r²SCAN+rVV10 gives monoclinic ZnGaSnAs3 [P2_1] a maximum directional lattice thermal conductivity at room temperature from the Boltzmann transport equation with r2SCAN of 17.00 W/m·K.
DFT (r2SCAN) predicts that LaAuO3 [Pbcm] has a shear modulus G of 51 GPa and a Young's modulus of 133 GPa.
When PbO2 (Pbcn) is measured, the bulk modulus is 141 GPa (II). r²SCAN+rVV10 gives α-PbO2 [Pbcn] a bulk elastic modulus of 125 GPa.
DFT (PBEsol) gives rhombohedral MgPt2Al4 [R-3m] a bulk elastic modulus of 130 GPa.
r²SCAN+rVV10 predicts that cubic Si3As4O12 [I-43d] has a shear modulus G of 38.5 GPa and a Young's modulus of 83.4 GPa.
DFT (r2SCAN) predicts that monoclinic Cs3Ag (100) [P2_1/m] has a specific surface energy of 0.06 J/m².
DFT (r2SCAN) gives cubic La4PtGa12 [Im-3m] a density ρ of 7.55 g/cm3, an energy relative to competing phases of 97 meV atom⁻¹, a cohesive energy per atom of 3.92 eV/atom and a N(EF) of 0.24 per eV per atom.
Measurements on LiF (Fm-3m) find a cohesive energy of 4.3821 eV per atom (single crystal, 0 K). Measurements on LiF (phase not stated) find a density of 2.64 g/cm³ (single crystal, 4 K). DFT (r2SCAN) predicts that hexagonal LiF [P6_3/mmc] has a density ρ of 2.31 g/cm3, an energy relative to competing phases of 25 meV atom⁻¹ and a cohesive energy per atom of 4.37 eV/atom.
r²SCAN+rVV10 gives tetragonal CaSn4Te5 [I4/m] an enthalpy of formation of -0.59 eV/atom.
DFT (r2SCAN) predicts that Au3SbO4 [I-42m] has an enthalpy of formation of -0.07 eV/atom.
r²SCAN+D4 predicts that rhombohedral Mo4P3Te2 [R-3m] has a bulk elastic modulus of 74 GPa.
DFT (PBEsol) gives rhombohedral MoBO3 [R-3c] a density ρ of 5.25 g/cm3 and an energy relative to competing phases of 247 meV atom⁻¹.
Measurements on FePd3 (Pm-3m) find a saturation moment per atom of 1.09 μB (experimental moment per formula unit). DFT (r2SCAN) predicts that L12 FePd3 has a magnetization M of 1.11 μ_B/atom.
strained cells' levels (r²SCAN, without spin-orbit coupling) gives Y3InTe6 [Cmc21] (temperature: 900, bands: hse06, carriers: holes, doping: 19) a valence-band deformation potential of 2.5 eV.
DFT (r2SCAN) predicts that hexagonal ScZrInN [P6_3mc] has a magnetization M of 0.00 μ_B/atom.
DFT (r2SCAN) gives beta-KSiH3 an average sound velocity vm of 2.75 km s⁻¹, a highest acoustic velocity v_max over all propagation directions of 4.58 km s⁻¹, a minimum acoustic velocity v_min over all propagation directions of 1.94 km s⁻¹, a polycrystalline acoustic impedance of 6.2 MRayl and a minimum lattice thermal conductivity at room temperature (Cahill model) of 0.76 W/m·K.
DFT (r2SCAN) predicts that La4Os6O19 [I23] has a highest magnetic moment on any atom of 0.63 μB, a magnetisation μ0M of 0.06 T, a magnitude of the spin polarisation P at the Fermi energy of 94 % and an energetic preference for ferromagnetism over the lowest-lying alternative ordering of -29 meV per magnetic atom.
r²SCAN+rVV10 predicts that cubic Sn3As4 [P-43m] has a density ρ of 5.65 g/cm3 and a cohesive energy per atom of 3.30 eV/atom.
DFT (r2SCAN) predicts that the (110) surface of VIrGe [F-43m] has a specific surface energy of 2.40 J/m².
DFT (r2SCAN) gives rhombohedral SrPt2Si (0001) [R-3m] a WF of 1.94 eV.
r²SCAN+rVV10 gives orthorhombic InGa2Se4 [Imm2] a density ρ of 5.08 g/cm3, an energy relative to competing phases of 45 meV atom⁻¹ and a cohesive energy per atom of 3.42 eV/atom.
DFT (r2SCAN) predicts that monoclinic BaReOs3Si4 [P2_1/m] has an enthalpy of formation of -0.26 eV/atom.
r²SCAN with independent particles and HSE06's gap predicts that triclinic Ca3Al2TiSi3O13F2 [P-1] has an Abbe number (νd) of 42.8, a spread of the absorption onset energy E_onset between polarisations of 0.17 eV, a high-frequency dielectric constant ε∞ in the independent-particle approximation of 3.03, a photovoltaic efficiency limit for an absorber thickness of 500 nm of 0.0 % and an absorption coefficient at 589 nm of 0.00 per μm.
r²SCAN+rVV10 predicts that trigonal Sr4SnTe5 [P-3m1] has a magnetization M of 0.00 μ_B/atom.
r²SCAN+D4 gives tetragonal Pa2Te [P4/nmm] a magnetization M of 0.00 μ_B/atom.
r²SCAN+U gives cubic Ag3Ga3W2O12 [Ia-3d] an enthalpy of formation of -1.68 eV/atom.
DD-r²SCANH with spin-orbit coupling gives W(TeO3)3 [P63] a bandgap difference (lowest direct − fundamental, DD-r2SCANH) of 0.02 eV.
DFT (r2SCAN) predicts that tetragonal Ga2MoO6 [P4_2/mnm] has a static relative permittivity of 48.7.
G0W0 from r²SCAN (with r²SCAN's spin-orbit coupling added) predicts that cubic spinel ZnAl2S4 has a computed lowest direct G₀W₀ quasiparticle gap including SOC of 4.01 eV and a computed energy difference between the lowest direct and fundamental quasiparticle gaps (G₀W₀ including spin–orbit coupling) of 0.00 eV.
DFT (r2SCAN) predicts that tetragonal CsZn2As2 [I4/mmm] has a computed electronic band gap of 0.00 eV.
r²SCAN+U predicts that Na2CuTiO4 [P-1] has an enthalpy of formation of -2.17 eV/atom.
DFT (r2SCAN) gives hexagonal Mo3Tc2Si3 [P6_3/mcm] (remark: the magnetic order is undecided) a magnetization M of 0.11 μ_B/atom.